[r²SCAN] AgInSiS4 in I-4: rms displacement at 298 K (Ag, c) = 0.164 Å, rms displacement at 298 K (Ag, perpendicular to c) = 0.165 Å, rms displacement at 298 K (In, c) = 0.125 Å, rms displacement at 298 K (In, perpendicular to c) = 0.112 Å, rms displacement at 298 K (Si, c) = 0.104 Å, rms displacement at 298 K (Si, perpendicular to c) = 0.108 Å
[r2SCAN+SOC] monoclinic NbSeCl₃ in P2/c, free holes (remark: The undoped crystal's own electrons and holes change the coefficient by 10 μV/K or more up to 10¹⁹ per cm³ at 900 K, and the second set's often at heavier doping and lower temperature too. Those values hang on the gap, and on giving electrons and holes the same relaxation time. r2SCAN usually makes a gap too narrow. HSE06 gives these bands a gap of 1.81 eV): Seebeck coefficient at 900 K (doping 1e+18 per cm³) = 218 μV/K, Seebeck coefficient at 900 K (doping 1e+19 per cm³) = 503 μV/K, Seebeck coefficient at 900 K (doping 1e+20 per cm³) = 322 μV/K, Seebeck coefficient at 900 K (doping 1e+21 per cm³) = 127 μV/K
[r2SCAN+SOC] orthorhombic ordered In₀.₅Al₀.₅N in Pmc2₁, electron carriers: highest power factor over relaxation time (300 K) = 1.8 ×10¹⁰ W/(m K² s), highest power factor over relaxation time (600 K) = 5.0 ×10¹⁰ W/(m K² s), highest power factor over relaxation time (900 K) = 8.9 ×10¹⁰ W/(m K² s)
[r²SCAN] PtCrSnO6 in P42nm, at 600 K: frequency below which heat is carried (50%) = 79 cm-1, frequency below which heat is carried (90%) = 166 cm-1
[r2SCAN+U] Nd2CoMnO6 in P21/c, at 600 K: frequency below which heat is carried (50%) = 56 cm-1, frequency below which heat is carried (90%) = 208 cm-1
[r2SCAN+rVV10] tetragonal Ga₂Ba₄Te₂S₅ in P4/mbm, absolute temperature 600 K: lattice thermal conductivity = 0.99 W/(m K), isotopically pure lattice thermal conductivity = 1.0 W/(m K), lattice thermal conductivity in 100 nm grains = 0.80 W/(m K), lattice thermal diffusivity = 0.68 mm²/s, isochoric heat capacity = 1.45 MJ/(m³ K), heat capacity weighted anharmonic linewidth percent of frequency = 4.3
[r²SCAN] triclinic Pb₃AlF₉·H₂O in P1̄: isochoric specific heat at 298 K = 0.378 J/(g K)
[r²SCAN] ceria (CeO₂): highest phonon frequency = 582 cm-1, highest longitudinal phonon frequency at gamma = 542 cm-1, mean phonon frequency = 297 cm-1, Debye temperature of the mean phonon frequency = 570 K, widest phonon gap = 44 cm-1, zero point energy = 55.3 meV/atom; vs observed: zone-centre LO phonon 597 cm⁻¹ (F1u mode), Debye temperature 455 K (polycrystal, calorimetric, T^3 term of the heat capacity below 10 K)
[r²SCAN] trigonal Sc₂TeO₆ (scandium tellurate) in P321: powder d = 0.28 pm/V, largest d with pump and harmonic polarised alike = 0.41 pm/V, Miller ratio = 0.010 pm/V
[r²SCAN] tetragonal AuBaGe₃ in I4mm: plasma energy (a) = 5.8 eV, plasma energy (c) = 2.4 eV
[PBEsol+SOC] B2 TlY: phonon energy below which half of the resistivity at 77 K lies = 6.8 meV
[r2SCAN+rVV10] KPb2(CO3)2F in P63/mmc: nearest neighbours (C–O) = 1.29 Å, nearest neighbours (Pb–F) = 2.33 Å, nearest neighbours (K–O) = 2.66 Å
[r2SCAN+SOC] tetragonal MgBiO₂F in P4mm, electron carriers: Seebeck coefficient at 900 K (doping 1e+18 per cm³) = -540 μV/K, Seebeck coefficient at 900 K (doping 1e+19 per cm³) = -342 μV/K, Seebeck coefficient at 900 K (doping 1e+20 per cm³) = -156 μV/K
[r2SCAN+SOC] cubic InIrLi₂ in F4̄3m, electron carriers (remark: The undoped crystal's own electrons and holes change the coefficient by 10 μV/K or more up to 10²¹ per cm³ at 300 K, up to 10²¹ at 600 K and up to 10²¹ at 900 K, and the second set's often at heavier doping and lower temperature too. Those values hang on the overlap, and on giving electrons and holes the same relaxation time. HSE06 gives these bands no gap): Seebeck coefficient at 300 K (doping 1e+18 per cm³) = -5 μV/K, Seebeck coefficient at 300 K (doping 1e+19 per cm³) = -5 μV/K, Seebeck coefficient at 300 K (doping 1e+20 per cm³) = -5 μV/K, Seebeck coefficient at 300 K (doping 1e+21 per cm³) = -4 μV/K
[r2SCAN+rVV10] FeTaTe3 in P21/m, at 600 K: frequency below which heat is carried (50%) = 35 cm-1, frequency below which heat is carried (90%) = 73 cm-1
[PBEsol+SOC] cubic SnInCu in F4̄3m: plasma energy = 7.6 eV, root mean square Fermi speed = 1.15 ×10⁶ m/s, states of both spins at Fermi level = 0.35 per eV per atom, electron phonon coupling lambda = 0.39, transport electron phonon coupling = 0.38, phonon energy below which half of the transport coupling lies = 12 meV
[r²SCAN] Ba3AgPdO6 in R-3c: theoretical band gap = 0.0 eV
[HSE06+SOC] hexagonal Sr₇H₁₂Cl₂ in P6̄, free holes: highest power factor over relaxation time (300 K) = 12 ×10¹⁰ W/(m K² s), highest power factor over relaxation time (600 K) = 21 ×10¹⁰ W/(m K² s), highest power factor over relaxation time (900 K) = 28 ×10¹⁰ W/(m K² s)
[r²SCAN] orthorhombic ZnGeAsP in I2₁2₁2₁: refractive indices for light polarised (along a) = 3.421, refractive indices for light polarised (along b) = 3.415, refractive indices for light polarised (along c) = 3.468
[r²SCAN] tetragonal GdVO₄ (gadolinium vanadate) in P4/nbm, absolute temperature 300 K: frequency below which heat is carried (50%) = 74 cm-1, frequency below which heat is carried (90%) = 302 cm-1
[HSE06+SOC] orthorhombic RhScSi₂ in Pnma: undoped conductivity over relaxation time (c, 300 K) = 32 ×10¹⁸ per Ω m s, undoped conductivity over relaxation time (c, 600 K) = 32 ×10¹⁸ per Ω m s, undoped conductivity over relaxation time (c, 900 K) = 32 ×10¹⁸ per Ω m s
[r²SCAN] trigonal BiSrSbO₆ in P3̄1c: energy above hull = 14 meV/atom, cohesive energy = 4.41 eV/atom, density = 6.21 g/cm³, formation energy with spin-orbit coupling = -1.728 eV/atom
[r2SCAN+U and HSE06] monoclinic V₆Sr₈O₁₉ in C2: elastic constant (C44) = 71.1 GPa, elastic constant (C55) = 80.4 GPa, elastic constant (C66) = 70.5 GPa, elastic constant (C15) = 1.0 GPa, elastic constant (C25) = 3.5 GPa, elastic constant (C35) = 1.1 GPa
[HSE] rhombohedral AuCuF₆ in R3̄: electronic permittivity = 7.62, refractive index = 2.76, birefringence = 0.170, reflectance below the gap = 0.219, electronic polarisability = 17.1 Å³ per formula unit
[HSE06+SOC] La2GeWO8 in I-4, holes: Seebeck coefficient at 600 K (doping 1e+18 per cm³) = 830 μV/K, Seebeck coefficient at 600 K (doping 1e+19 per cm³) = 632 μV/K, Seebeck coefficient at 600 K (doping 1e+20 per cm³) = 433 μV/K, Seebeck coefficient at 600 K (doping 1e+21 per cm³) = 236 μV/K
[r2SCAN+U] triclinic Sr₆MnInB₆O₁₈ in P1̄ (remark: without LO-TO splitting): highest zone-center phonon = 1317 cm⁻¹
[r²SCAN] B27 iron monoboride, absolute temperature 600 K: cubic forces at classical thermal displacements percent of harmonic = 21, four phonon percent of heat carrying phonons scattering = 13, tunnelling percent of conductivity = 1
[r²SCAN] tetragonal ordered Mg₀.₅Zn₀.₅O in I4̄2d: strongest Raman line = 441 cm-1, strongest Raman line percent of area = 42, strongest Raman line efficiency = 11 ×10⁻⁹ per cm per sr, total Raman efficiency = 27 ×10⁻⁹ per cm per sr, mean electronic permittivity = 3.43
[r2SCAN+U and HSE06] monoclinic V₂HfSr₃O₉ in C2: elastic constant (C11) = 303 GPa, elastic constant (C12) = 95.5 GPa, elastic constant (C13) = 100 GPa, elastic constant (C22) = 307 GPa, elastic constant (C23) = 104 GPa, elastic constant (C33) = 300 GPa
[r2SCAN+rVV10] orthorhombic ZrGeTeSe₃ in Cmc2₁: isochoric specific heat at 298 K = 0.269 J/(g K)
[r²SCAN] tetragonal NpK₃O₂F₅ in I4₁/a, 1s core orbital of fluorine, reference: LiF, in space group 225: binding energy shift = 1.12 eV, initial state part of the shift = 2.28 eV, screening part of the shift = -1.16 eV
[r²SCAN] trigonal Bi₂LaLi₃ in P3̄m1: mean phonon frequency (Li) = 272 cm-1, mean phonon frequency (La) = 94 cm-1, mean phonon frequency (Bi) = 72 cm-1